Calculated properties

Task: estimate the B3PW91 result for neutral Sb_P in As2Ga6PSb3 (P3m1) (48-atom cell) (remark: doubtful).
Answer: theoretical widest gap in the density of states around EF 0.365 eV and theoretical highest occupied to lowest unoccupied eigenvalue gap 0.365 eV

Task: estimate the DD-r²SCANH result for BaLi2MnO8V2 (P-3).
Answer: theoretical widest gap in the density of states around EF 4.666 eV, theoretical highest occupied to lowest unoccupied eigenvalue gap 4.666 eV and largest local magnetic moment (spin contribution) 4.468 Bohr magnetons

Task: estimate the DFT (PBEsol) result for P_N (site 1 of 4) in Al2B5N7 (C2) (14.3% P).
Answer: theoretical widest gap in the density of states around EF 2.461 eV and theoretical highest occupied to lowest unoccupied eigenvalue gap 2.461 eV

Task: estimate the HSE06 hybrid DFT result for cassiterite (O2Sn).
Answer: theoretical widest gap in the density of states around EF 2.844 eV and theoretical highest occupied to lowest unoccupied eigenvalue gap 2.844 eV
In the lab, it shows a band gap of 3.6 eV (n-type).

Task: estimate the HSE06 hybrid DFT result for Sn_Ge in GeIn2Te (I-42d) (1 in 8).
Answer: theoretical widest gap in the density of states around EF 0.353 eV and theoretical highest occupied to lowest unoccupied eigenvalue gap 0.353 eV

Task: estimate the HSE06 hybrid DFT result for Cs2MoF5 (P4/mmm).
Answer: theoretical widest gap in the density of states around EF 3.963 eV, theoretical highest occupied to lowest unoccupied eigenvalue gap 3.963 eV and largest local magnetic moment (spin contribution) 2.582 Bohr magnetons

Q: What does r²SCAN+rVV10 give for Ga substituting for B in h-BN (P63/mmc) (3.12% Ga)?
A: The theoretical widest gap in the density of states around EF is 4.309 eV and the theoretical highest occupied to lowest unoccupied eigenvalue gap is 4.309 eV.
When undoped BN (hexagonal, P63/mmc) is measured, the band gap is 5.9 eV (direct).

Q: What does AM05 give for Cd substituting for Tl in Na2AgTlCl6 (R3) (1 in 4)?
A: The theoretical widest gap in the density of states around EF is 1.790 eV and the theoretical highest occupied to lowest unoccupied eigenvalue gap is 0.000 eV.

Task: estimate the GAM result for Ta_Ca in orthorhombic CaO3Zr (Pnma) (12.5% Ta).
Answer: theoretical widest gap in the density of states around EF 2.886 eV and theoretical highest occupied to lowest unoccupied eigenvalue gap 0.590 eV

Task: estimate the DFT (PBEsol) result for Si_Bi (6-fold site) in BiNbO4 (bismuth niobium oxide) (P-1) (1 in 4) (remark: doubtful).
Answer: theoretical widest gap in the density of states around EF 1.537 eV
As measured, BiNbO4 (P-1) has an optical gap of 3.36 eV (at an unstated temperature, by diffuse reflectance, on a polycrystal).

Task: estimate the evGW0@r²SCAN result for spinel CdO4Rh2.
Answer: theoretical widest gap in the density of states around EF 1.800 eV and theoretical highest occupied to lowest unoccupied eigenvalue gap 1.800 eV

Q: What does HSE06 hybrid DFT give for chalcopyrite-type GeP2Zn?
A: The theoretical widest gap in the density of states around EF is 1.907 eV and the theoretical highest occupied to lowest unoccupied eigenvalue gap is 1.907 eV.
As measured, it has a band gap of 2.2 eV.

Q: What does DD-r²SCANH give for neutral Mn_i in Rb2MgMnF6 (rubidium magnesium manganese fluoride) (P4/mmm) (30-atom cell) (remark: not the ground state; doubtful)?
A: The theoretical widest gap in the density of states around EF is 3.268 eV.

Q: What does LAK give for Pb_Si (site 3 of 3) in open-framework Si (Si24) (Cmcm) (1 in 60)?
A: The theoretical widest gap in the density of states around EF is 0.987 eV and the theoretical highest occupied to lowest unoccupied eigenvalue gap is 0.987 eV.
As measured, undoped Si (Si24, orthorhombic, Cmcm) has a band gap of 1.3 eV (direct, approximate value).

Task: estimate the DFT (PBEsol) result for Lu_Ag in monoclinic Ag2CO3 (12.5% Lu).
Answer: theoretical widest gap in the density of states around EF 0.822 eV and theoretical highest occupied to lowest unoccupied eigenvalue gap 0.822 eV
Experiment gives undoped Ag2CO3 (monoclinic, P21/m) a band gap of 2.5 eV.

Q: What does evGW@r²SCAN give for S_O (site 1 of 3) in brownmillerite-type In2O5Sr2 (1 in 20)?
A: The theoretical widest gap in the density of states around EF is 2.547 eV and the theoretical highest occupied to lowest unoccupied eigenvalue gap is 2.547 eV.

Task: estimate the r2SCAN meta-GGA result for neutral V_In (site 1 of 4) in Al3As3In4P4 (P1) (28-atom cell).
Answer: theoretical widest gap in the density of states around EF 1.418 eV and theoretical highest occupied to lowest unoccupied eigenvalue gap 0.000 eV

Task: estimate the HSE06 hybrid DFT result for Cl_Te (next to 1 Hg and 3 Zn) in BeHg3Zn2Te6 (beryllium mercury zinc telluride) (Cm) (1 in 18).
Answer: theoretical widest gap in the density of states around EF 0.897 eV and theoretical highest occupied to lowest unoccupied eigenvalue gap 0.000 eV

Task: estimate the r2SCAN meta-GGA result for B_O in pyrite-type MgO2 (12.5% B).
Answer: theoretical widest gap in the density of states around EF 1.310 eV and theoretical highest occupied to lowest unoccupied eigenvalue gap 1.310 eV
When MgO2 (Pa-3) is measured, the optical gap is 4.41 eV (nanostructure, UV-Vis absorption).

Q: What does DSH give for scheelite-type YVO4 (I41/a)?
A: The theoretical widest gap in the density of states around EF is 5.889 eV and the theoretical highest occupied to lowest unoccupied eigenvalue gap is 5.889 eV.
Experiment gives YVO4 (I41/amd) a band gap of 3.5 eV (host of activated phosphor).

Q: What does HSE03 give for Sb_Mg in orthorhombic MgN2Si (1 in 8)?
A: The theoretical widest gap in the density of states around EF is 1.182 eV, the theoretical highest occupied to lowest unoccupied eigenvalue gap is 0.975 eV, the total spin moment per cell is 1 Bohr magnetons and the largest local magnetic moment (spin contribution) is 0.208 Bohr magnetons.
As measured, undoped MgN2Si (Pna21) has a band gap of 5.6 eV (X-ray emission and absorption).

Q: What does HSE06 hybrid DFT give for neutral Li_Tl in Na2LiTlCl6 (sodium lithium thallium chloride) (R3) (40-atom cell)?
A: The theoretical widest gap in the density of states around EF is 3.398 eV and the theoretical highest occupied to lowest unoccupied eigenvalue gap is 2.769 eV.

Task: estimate the revPBE0 result for Ba_Sr in SrGa2Te4 (strontium gallium telluride) (Cccm) (1 in 4).
Answer: theoretical widest gap in the density of states around EF 1.979 eV and theoretical highest occupied to lowest unoccupied eigenvalue gap 1.979 eV
Experimentally, undoped SrGa2Te4 (I4/mcm) has a band gap of 0.93 eV (powder, 295 K, diffuse reflectance).

Task: estimate the HSE06 hybrid DFT result for Y_W (site 2 of 2) in gamma-O3W (1 in 8) (remark: doubtful: the cell isn't fully relaxed).
Answer: theoretical widest gap in the density of states around EF 2.017 eV, theoretical highest occupied to lowest unoccupied eigenvalue gap 2.017 eV, total spin moment per cell 3 Bohr magnetons and largest local magnetic moment (spin contribution) 0.789 Bohr magnetons
As measured, O3W (P21/c) has a band gap of 2.6 eV (n-type).